How well do first-principles methods describe vacancy-ordered double perovskite Rb2TeCl6?

Highest zone-center phonon (calculated without LO-TO splitting): calculated: DFT-PBE 276.7 cm⁻¹; DFT-PBEsol 287.9 cm⁻¹; PET-OMAD-S (machine-learned potential) 285.6 cm⁻¹; DFT (LDA) 295.3 cm⁻¹; PET-OMat-S (machine-learned potential) 278.8 cm⁻¹; r2SCAN+rVV10 297 cm⁻¹; revPBE+D3(BJ) 285 cm⁻¹; DFT-r2SCAN 291.8 cm⁻¹ | experiment: 300 cm⁻¹ (powder, Raman)
Band gap: calculated: r2SCAN0 4.23 eV; GW (G₀W₀@PBE) 4.36 eV; DFT-PBEsol 2.46 eV; LAK 2.86 eV; RPBE 2.70 eV; DFT (LDA) 2.39 eV; PBE0@PBE 4.11 eV; GW (G₀W₀@PBEsol) 4.06 eV; DFT-PBE 2.64 eV; DFT-HSE06 3.17 eV; DFT-r2SCAN 2.77 eV; TPSS 2.86 eV; revPBE+D3(BJ) 2.60 eV; GLLB-SC 4.16 eV | experiment: 2.38 eV (optical gap, 300 K, diffuse reflectance)
Formation energy: calculated: HSEsol -1.359 eV/atom; vdW-DF-cx -1.46 eV/atom; rev-vdW-DF2 -1.457 eV/atom; r2SCAN+rVV10 -1.558 eV/atom; DFT-PBE -1.335 eV/atom; SevenNet-l3i5 (machine-learned potential) -1.325 eV/atom; DFT-r2SCAN -1.485 eV/atom; r2SCANh -1.471 eV/atom; the RPA on formation and cohesion (on PBEsol's orbitals) -1.41 eV/atom | experiment: -1237 kJ/mol, or -1.425 eV/atom (formation enthalpy, single crystal, 298 K); -1231 kJ/mol, or -1.418 eV/atom (formation enthalpy, powder, 298 K, solution calorimetry in hydrochloric acid)
Volume: calculated: r2SCANh 30.37 Å³/atom; DFT (LDA) 26.6 Å³/atom; PET-MAD-S 1.6 (machine-learned potential) 30.36 Å³/atom; SCAN 29.65 Å³/atom; rev-vdW-DF2 29.39 Å³/atom; MACE-MPA-0 (machine-learned potential) 33.15 Å³/atom; rSCAN 29.99 Å³/atom; PET-OMat-S (machine-learned potential) 32.71 Å³/atom; DFT-r2SCAN 30.2 Å³/atom; AM05 32.28 Å³/atom; DFT-PBE 32.36 Å³/atom; r2SCAN+rVV10 29 Å³/atom; DFT-PBEsol 29.48 Å³/atom; RPBE 37.28 Å³/atom | experiment: 29.66 Å³/atom (diffraction); 29.77 Å³/atom (diffraction)
Lattice constant a: calculated: DFT-r2SCAN 10.28 Å; DFT-PBE 10.5 Å; DFT-PBEsol 10.2 Å | experiment: 10.25 Å (K2PtCl6 type (J1_1)); 10.233 Å (K2PtCl6 type, single crystal, Weissenberg and precession X-ray); 10.257 Å (K2PtCl6 type, 298 K, X-ray powder diffraction)
Density: calculated: r2SCANh 3.11 g/cm³; DFT-PBE 2.897 g/cm³; vdW-DF-cx 3.16 g/cm³; DFT-PBEsol 3.182 g/cm³; rev-vdW-DF2 3.21 g/cm³; HSEsol 3.17 g/cm³; r2SCAN+rVV10 3.25 g/cm³; DFT-r2SCAN 3.1 g/cm³ | experiment: 3.146 g/cm³; 3.144 g/cm³ (K2PtCl6 type, 298 K, under toluene, pycnometry); 3.16 g/cm³ (K2PtCl6 type, 298 K, under carbon tetrachloride, pycnometry); 3.15 g/cm³ (K2PtCl6 type, 298 K, pycnometry)